DFT results

ordered Ta$_{0.5}$Nb$_{0.5}$P (No. 44), under uniaxial strain of +3% in the [010] direction / DFT-r2SCAN / atomic volume 16.0 Å³ per atom
rock-salt TbSe (Fm-3m) / DFT-PBEsol / atomic volume 23.6 Å³ per atom [observed: volume 23.65 Å³/atom (diffraction)]
PbSi$_{3}$C$_{4}$ (No. 156), under uniaxial strain of +0.75% in the [11$\bar{2}$0] direction / AM05 / atomic volume 12.3 Å³ per atom
TaWCN (No. 156) / PET-OMat-S (machine-learned potential) / atomic volume 10.8 Å³ per atom
SnCuO$_{2}$ (No. 8) / rev-vdW-DF2 / atomic volume 14.8 Å³ per atom
Rb2ClBr (P4/mmm) / DFT-PBE / atomic volume 34.4 Å³ per atom
ZrTeSe (No. 156) / optB88-vdW / atomic volume 28.9 Å³ per atom
TlAlF4 (C2/c) / PET-MAD-S 1.6 (machine-learned potential) / atomic volume 13.6 Å³ per atom [observed: TlAlF4 (P4/mmm): volume 14.36 Å³/atom (diffraction)]
TaWCo$_{6}$ (No. 123) / DFT-PBEsol / atomic volume 11.3 Å³ per atom
MgZnO2 (R-3m), +2.25% biaxial strain in the (0001) plane / DFT-PBE / atomic volume 10.2 Å³ per atom
SnPb$_{3}$Se$_{2}$Te$_{2}$ (No. 12) / DFT-PBEsol / atomic volume 30.2 Å³ per atom
zirconium silicate (No. 13), external pressure of 1.5 GPa / DFT-PBE / atomic volume 11.4 Å³ per atom [observed: ZrSiO4 (I41/amd) at ambient pressure: volume 10.97 Å³/atom (diffraction)]
AlB$_{7}$N$_{8}$ (No. 44), external pressure of 6 GPa / DFT (LDA) / atomic volume 8.2 Å³ per atom
ordered Sc$_{0.4}$In$_{0.2}$Al$_{0.4}$N (No. 15) / DFT-r2SCAN / atomic volume 10.5 Å³ per atom
NbGe (No. 225) / DFT-PBE / atomic volume 18.2 Å³ per atom
ordered HfSnS$_{3.5}$Se$_{0.5}$ (No. 8), (001) in-plane biaxial strain of -2% / DFT-PBEsol / atomic volume 22.4 Å³ per atom
hawleyite (cadmium sulfide), external pressure of 2 GPa / DFT (LDA) / atomic volume 23.5 Å³ per atom [observed: CdS (F-43m) at ambient pressure: volume 24.81 Å³/atom (diffraction)]
wurtzite boron nitride, (0001) in-plane biaxial strain of +1.5% / PBE+D3(BJ) / atomic volume 6.0 Å³ per atom [observed: unstrained BN (F-43m): volume 5.91 Å³/atom (diffraction)]
TaSbO$_{5}$ (No. 107), external pressure of 8 GPa / PET-MAD-S 1.6 (machine-learned potential) / atomic volume 17.2 Å³ per atom
ordered GeS$_{0.5}$Se$_{0.25}$Te$_{0.25}$ (No. 6) / rev-vdW-DF2 / atomic volume 23.7 Å³ per atom
Mg4SeTe3 (P3m1), -1% biaxial strain in the (0001) plane / DFT-PBE / atomic volume 32.1 Å³ per atom
Pd2Si (P63/mmc), at 6 GPa / PET-OMat-S (machine-learned potential) / atomic volume 13.9 Å³ per atom [observed: Pd2Si (P-62m) at ambient pressure: volume 13.94 Å³/atom (diffraction)]
HfGe2Si3N8 (C2) / SevenNet-0 (machine-learned potential) / atomic volume 11.2 Å³ per atom
ordered Cd$_{0.25}$Zn$_{0.75}$O (No. 156) / AM05 / atomic volume 12.9 Å³ per atom
Zn$_{2}$Al$_{2}$O$_{5}$ (No. 194), (10$\bar{1}$0) in-plane biaxial strain of -3% / DFT-PBEsol / atomic volume 10.0 Å³ per atom
Cu3Au-type TiPt$_{3}$ / DFT-PBEsol / atomic volume 14.8 Å³ per atom [observed: volume 14.80 Å³/atom (diffraction)]
yttrium disilicate (No. 227), external pressure of 6 GPa / CHGNet 0.3.0 (machine-learned potential) / atomic volume 10.2 Å³ per atom [observed: Y2Si2O7 (C2/m) at ambient pressure: volume 12.91 Å³/atom (100 K, diffraction)]
TiAlN$_{2}$ (No. 156) / PET-OMat-S (machine-learned potential) / atomic volume 11.5 Å³ per atom
Li3Fe3PdO8 (R-3m) / DFT-PBEsol / atomic volume 9.8 Å³ per atom
ordered Cd$_{0.8}$Hg$_{0.2}$S (No. 44), (001) in-plane biaxial strain of +1% / DFT (LDA) / atomic volume 24.6 Å³ per atom
ordered MoS$_{0.25}$SeTe$_{0.75}$ (No. 156), (0001) in-plane biaxial strain of +3% / PET-OMat-S+D3(BJ) (machine-learned potential) / atomic volume 21.9 Å³ per atom
MgZn$_{4}$CdO$_{6}$ (No. 156), (0001) in-plane biaxial strain of +0.8% / DFT-PBE / atomic volume 13.1 Å³ per atom